Simulation summary

Task: estimate the r2SCAN+D3(BJ) result for Mo1 Re1 S4 (space group C2/m) (-1% uniaxial strain along [001]).
Answer: largest S–ligand distance in the first coordination shell 2.437 Å and average transverse strain 0.216 %

Q: What does MACE-MPA-0 (machine-learned potential) give for TlInS₂-II (+4.5% shear strain between [0001] and [11-20])?
A: The strain-induced change in total energy is 2.957 meV per atom and the τ_shear is 0.858 GPa.

Q: What does revPBE give for Ge2 N4 Si1 (space group Cc)?
A: The calculated band gap Eg is 2.73 eV.

Q: What does PBE+D3(BJ) give for Zn2SSe (space group P-4m2)?
A: The atomic volume is 21.1 Å³/atom.

Task: estimate the r2SCAN+rVV10 result for Bi1 Mn1 Te3 (space group C2/m).
Answer: calculated band gap Eg 0.00 eV

Q: What does r²SCAN give for Cl1 H2 Li1 O1 (space group Cmcm) (+0.75% biaxial strain in the (100) plane)?
A: The strain-induced change in total energy is 0.222 meV per atom and the mean biaxial stress (tension positive) is 0.431 GPa.

Q: What does r²SCAN give for Sc8InGaAl2N12 (space group P-1) (-3% biaxial strain in the (001) plane) (remark: doubtful)?
A: The static relative permittivity is 36.0.

Task: estimate the PBEsol result for CuGaSSe (space group P3m1) (+1.5% uniaxial strain along [0001]).
Answer: atomic volume 20.4 Å³/atom

Task: estimate the LDA result for ordered Ge₀.₆₂₅Si₀.₃₇₅ (space group Cm) (+1% biaxial strain in the (001) plane).
Answer: atomic volume 21.7 Å³/atom

Q: What does r2SCAN+D3(BJ) give for zinc-blende InP (space group F4̄3m) (-1.5% uniaxial strain along [110], other dimensions held)?
A: The strain-induced change in total energy is 2.387 meV per atom and the uniaxial stress σ (positive in tension) is -1.938 GPa.

Task: estimate the PBEsol result for Pb2ZrTiO6 (space group P4mm).
Answer: lowest zone-center optical phonon frequency (negative if imaginary) 40.03 1/cm, ε∞ (isotropic average) 6.536, static refractive index n(0) averaged over directions 2.557 and optical anisotropy Δn (ne − no) -0.083
As measured, PbZr0.5Ti0.5O3 (alloy, P4mm) has a refractive index of 2.54 (film, ellipsometry at 633 nm). As measured, PbZr0.5Ti0.5O3 (perovskite, P4mm) has an electronic permittivity of 5.64 (film, spectroscopic ellipsometry).

Q: What does PBE give for Nb1 Ta1 V1 (space group Imma) (-0.75% biaxial strain in the (001) plane)?
A: The largest V–ligand distance in the first coordination shell is 2.614 Å and the strain along the (001) plane normal is 0.824 %.

Q: What does PET-OMAD-S (machine-learned potential) give for anatase-type SnO₂?
A: The atomic volume is 13.7 Å³/atom.
Experiment gives SnO2 (P42/mnm) a volume of 11.91 Å³/atom (diffraction).

Task: estimate the MACE-MPA-0 (machine-learned potential) result for Ge1 Si1 W1 (space group C2/m).
Answer: lowest zone-center optical phonon frequency (negative if imaginary) 120.9 1/cm

Task: estimate the r²SCAN result for CaCu5-type LaNi₅ (+1% biaxial strain in the (0001) plane, other dimensions held).
Answer: calculated band gap Eg 0.00 eV
As measured, unstrained LaNi5 (Haucke compound, P6/mmm) has a band gap of 0 eV (a metal, no gap).

Task: estimate the Stillinger-Weber (force field) result for ordered Cd₀.₅Hg₀.₅Te (space group P3m1) (-1% biaxial strain in the (0001) plane).
Answer: lowest zone-center optical phonon frequency (negative if imaginary) 45.38 1/cm

Q: What does PBE give for ordered CdS₀.₅Se₀.₅ (space group P3m1) (+0.8% biaxial strain in the (10-10) plane)?
A: The atomic volume is 28.1 Å³/atom.

Q: What does RPBE give for GaP (space group F-43m) (on the lattice of InP)?
A: The polycrystalline longitudinal sound velocity is 4.333 km s⁻¹, the shear sound speed (polycrystalline) is 3.168 km s⁻¹ and the Debye temperature derived from elastic moduli is 338.2 K.
In the lab, unstrained GaP (zincblende, F-43m) shows a Debye temperature of 456 K.

Task: estimate the MACE-MPA-0+D3(BJ) (machine-learned potential) result for Li3 S4 Sb1 (space group P4̄3m).
Answer: polycrystalline longitudinal sound velocity 3.064 km s⁻¹, shear sound speed (polycrystalline) 1.886 km s⁻¹ and Debye temperature derived from elastic moduli 206.9 K

Q: What does PBE give for HoFe3Tl2 (space group P6/mmm)?
A: The enthalpy of formation is 0.28 eV atom⁻¹.

Q: What does LDA give for Al1 In1 O3 (space group R3̄c)?
A: The CBM effective mass is 0.30 m0.

Q: What does LAK give for P3 Re1 Ta1 W1 (space group Cm)?
A: The DOS within ~0.2 eV of EF is 0.364 states/eV per atom.

Task: estimate the GFN1-xTB (tight binding) result for wurtzite GaN (space group P6₃mc) (remark: without LO-TO splitting).
Answer: highest-frequency Γ mode without LO–TO splitting 461 1/cm
As measured, GaN (P63mc) has a highest zone-centre phonon of 692 cm⁻¹ (300 K, inelastic x-ray scattering).

Task: estimate the PBE result for Mg1 O3 Ti1 (space group C2/m) (+2% biaxial strain in the (001) plane).
Answer: reciprocal of the direction-averaged inverse hole effective mass 2.986 m0, strain-induced change in total energy 4.373 meV per atom and mean biaxial stress (tension positive) 3.515 GPa

Task: estimate the PBEsol result for Fe1 Ni1 Pd1 Pt1 (space group Pmmm) (-1.5% biaxial strain in the (010) plane).
Answer: magnetic moment 1.16 μ_B/atom

Q: What does PBE give for Ag2 Sc1 (space group I4/mmm) (on the lattice of ScCu2)?
A: The average nearest-neighbor distance ⟨dNN⟩ is 2.715 Å and the ⟨dNN⟩ (Ag site, 10-fold coordination) is 2.729 Å.

Q: What does PBE give for a 2D sheet of Bi2 S1 Te2?
A: The average two-dimensional elastic modulus E2D is 51.23 N/m.

Task: estimate the SevenNet-l3i5 (machine-learned potential) result for Nb1 P1 (space group I4₁md).
Answer: elastic stiffness coefficient c44 100.1 GPa, Poisson's ratio (Voigt–Reuss–Hill average) 0.278, polycrystalline longitudinal sound velocity 7.162 km s⁻¹, shear sound speed (polycrystalline) 3.970 km s⁻¹ and Debye temperature derived from elastic moduli 521.1 K
In the lab, it shows a C44 of 109 GPa (tetragonal non-centrosymmetric, single crystal, 77 K, ultrasound pulse-echo).

Q: What does LDA give for TiMoN2 (space group P-6m2) (-0.8% biaxial strain in the (0001) plane)?
A: The atomic volume is 9.4 Å³/atom.

Q: What does LAK give for In1 O3 W1 (space group Pm3̄m) (-1.5% uniaxial strain along [001]) (remark: doubtful)?
A: The DOS within ~0.2 eV of EF is 0.238 states/eV per atom.

Q: What does PET-OMat-S (machine-learned potential) give for InGaAsSb (space group Pmm2)?
A: The bulk modulus is 45 GPa.

Q: What does PBEsol give for Au12 Sb1 Sn3 (space group Pmm2)?
A: The crystal density is 15.89 g/cc, the average nearest-neighbor distance ⟨dNN⟩ is 2.900 Å, the a-axis lattice constant is 4.956 Å, the b is 5.945 Å and the ⟨dNN⟩ (Au site, 12-fold coordination) is 2.972 Å.